First-principles data

CBrN (I4mm); LDA (remark: without LO-TO splitting); maximum zone-center phonon frequency (no LO-TO splitting) 2206 1/cm; vs measured: CBrN (Pmmn): highest zone-centre phonon = 2190 cm⁻¹ (polycrystal, 78 K, Raman)
HfTiPd6 (P4/mmm); MGGAC (remark: doubtful: the average over energy may be far from the value at the Fermi level itself, and can even change the other way); N(E) within ~0.4 eV of EF 0.626 states/eV per atom
PdPbF6 (R-3m); PBEsol; frequency of the lowest Γ-point optical mode (negative values denote imaginary frequencies) -54.46 1/cm; mean clamped-ion dielectric constant 3.983; direction-averaged n(0) 1.996
Pt2NiSi (Fmmm); r2SCAN; ρ 14.87 g/cc; ⟨dNN⟩ 2.425 angstrom; length of lattice vector a 7.282 angstrom; b lattice parameter 7.535 angstrom; c-axis length 7.764 angstrom; average Si-site bond length (12 nearest neighbors) 2.677 angstrom